trigonal Se in P3221, #154 by rVV10 (remark: doubtful: it relaxed to a cell whose proportions differ from the given one's by over 8%) -> lowest optical phonon frequency at Γ (imaginary shown as negative) -32.05 cm⁻¹
cubic V2MoCr in Fm-3m, #225 by HSEsol -> computed energy band gap 0.00 eV
rhombohedral Ca3La2 in R-3m, #166, at 8 GPa by r2SCAN+SOC -> density of states N(E) averaged over approximately E_F ± 0.2 eV 1.214 states/eV per atom
monoclinic Ga2InAsS3 in Cm, #8 by r2SCAN+rVV10 -> hole effective mass m_h* harmonically averaged over directions 0.737 m0
tetragonal ordered Mg1.5Zn0.5Au in P4/mmm, #123 by PET-OMAD-S (machine-learned potential) -> lowest optical phonon frequency at Γ (imaginary shown as negative) 60.64 cm⁻¹
monoclinic Li3TaO4 in C2/m, #12, -3% (001) biaxial strain by PBEsol -> length of lattice vector a 9.506 angstrom, cell parameter along the b axis 2.943 angstrom, cell length c 5.164 angstrom, crystallographic density D_x 6.221 g/cm3, mean distance to the closest neighbouring atom 1.993 angstrom, shortest Ta nearest-neighbour distance 1.948 angstrom
ZrTaC2 in P4mm by PBEsol -> E_form -0.82 eV atom⁻¹
orthorhombic ordered In0.25Ga0.75N in Pmm2, #25, at 16 GPa by HSE06 -> computed E_g (direct) 2.481 eV; vs observed: In0.25Ga0.75N (alloy, wurtzite, P63mc): band gap 2.71 eV (film, spectroscopic ellipsometry)
trigonal LiScSeTe in P3m1, #156 by r2SCAN+rVV10 -> CBM effective mass 1.05 m0
monoclinic Cd3HgZn2Se6 in Cm, #8 by PBEsol -> polycrystalline shear modulus in the Voigt-Reuss-Hill approximation 17.88 GPa, aggregate Young's modulus Y (VRH) 48.36 GPa, highest phonon frequency at q = 0 for the cell used in the calculation 217.3 cm⁻¹, enthalpy of mixing ΔH_mix from the P3m1 end members Hg2ZnSe3 and Cd2ZnSe3 1.336 meV per atom, Poisson's ratio (Hill) 0.353, isotropic aggregate V_P 3.611 km/s
cubic MnPd2Pb in Fm-3m, #225, +1.2% (001) biaxial strain by LAK -> computed energy band gap 0.00 eV
ZnTeO4 in P2/c, +1.2% biaxial strain in the (010) plane by MACE-MPA-0 (machine-learned potential) -> strain-induced change in total energy 2.368 meV per atom, mean in-plane normal stress in the tension-positive convention 2.671 GPa